{"formula": "orthorhombic HfZrW2Mo2", "sg": "#44", "xc": "r2SCAN", "mean atomic volume [Å^3/atom]": 18.2}
{"formula": "Ca3AsPO8", "sg": "R3m", "xc": "MACE-MPA-0 (machine-learned potential)", "mean atomic volume [Å^3/atom]": 12.5}
{"formula": "hexagonal WMoS2Se2", "sg": "#187", "xc": "GFN1-xTB (tight binding)", "mean atomic volume [Å^3/atom]": 18.2}
{"formula": "trigonal Si2CGe", "sg": "#156", "case": "P = 4 GPa", "xc": "GFN1-xTB (tight binding)", "mean atomic volume [Å^3/atom]": 16.3}
{"formula": "Fe2TiO5", "sg": "Cmc21", "case": "+3% uniaxial strain along [100]", "observed": "unstrained Fe2TiO5 (C2/c): volume = 10.43 Å³/atom (diffraction)", "xc": "rigid-ion Morse (force field)", "mean atomic volume [Å^3/atom]": 11.1}
{"formula": "trigonal AuAlTe2", "sg": "#156", "xc": "optB88-vdW", "mean atomic volume [Å^3/atom]": 32.7}
{"formula": "hexagonal AgIn", "sg": "#187", "xc": "PET-OMat-S (machine-learned potential)", "mean atomic volume [Å^3/atom]": 21.5}
{"formula": "rhombohedral MgGeN2", "sg": "#160", "xc": "MACE-MPA-0 (machine-learned potential)", "mean atomic volume [Å^3/atom]": 12.5}
{"formula": "cubic Ni2AgAl", "sg": "#225", "xc": "PET-OMat-S (machine-learned potential)", "mean atomic volume [Å^3/atom]": 13.1}
{"formula": "tetragonal CoF2", "sg": "#136", "observed": "volume = 11.68 Å³/atom (diffraction)", "xc": "SevenNet-l3i5 (machine-learned potential)", "mean atomic volume [Å^3/atom]": 12.2}
{"formula": "MoRu2Ir2Al4", "sg": "P3m1", "xc": "r2SCAN", "mean atomic volume [Å^3/atom]": 16.8}
{"formula": "La2NiSiS6", "sg": "P4/mmm", "case": "at 5 GPa", "xc": "PET-OMat-S (machine-learned potential)", "mean atomic volume [Å^3/atom]": 18.3}
{"formula": "InGa2N2Sb", "sg": "I-4m2", "xc": "PET-OMat-S (machine-learned potential)", "mean atomic volume [Å^3/atom]": 18.4}
{"formula": "trigonal AsI3", "sg": "#162", "observed": "AsI3 (R-3): volume = 40.19 Å³/atom (diffraction)", "xc": "PET-OMAD-S+D3(BJ) (machine-learned potential)", "mean atomic volume [Å^3/atom]": 33.0}
{"formula": "WMo3N4", "sg": "P-3m1", "xc": "PBE", "mean atomic volume [Å^3/atom]": 10.1}
{"formula": "orthorhombic GeAs2S2Te2", "sg": "#44", "case": "P = 4 GPa", "xc": "LDA", "mean atomic volume [Å^3/atom]": 22.0}
{"formula": "trigonal TaNbN2", "sg": "#156", "xc": "r2SCAN", "mean atomic volume [Å^3/atom]": 13.0}
{"formula": "hexagonal HfNi6Ge3Si3", "sg": "#187", "xc": "PBEsol", "mean atomic volume [Å^3/atom]": 12.6}
{"formula": "monoclinic NiAsSe3", "sg": "#12", "case": "biaxial ε∥ = -1.2%, (001) plane", "xc": "rev-vdW-DF2", "mean atomic volume [Å^3/atom]": 20.9}
{"formula": "orthorhombic ScBN2", "sg": "#38", "xc": "rev-vdW-DF2", "mean atomic volume [Å^3/atom]": 10.2}
{"formula": "CaCu5-type LaCu5", "xc": "PBEsol", "mean atomic volume [Å^3/atom]": 15.2}
{"formula": "β-Ca", "observed": "Ca (Fm-3m): volume = 43.34 Å³/atom (diffraction)", "xc": "r2SCAN", "mean atomic volume [Å^3/atom]": 43.4}
{"formula": "elpasolite (K2NaAlF6)", "observed": "volume = 13.36 Å³/atom (diffraction)", "xc": "PBE+D3", "mean atomic volume [Å^3/atom]": 13.9}
{"formula": "cotunnite-type CaH2", "sg": "Pnma", "observed": "volume = 11.98 Å³/atom (diffraction)", "xc": "SevenNet-0 (machine-learned potential)", "mean atomic volume [Å^3/atom]": 11.9}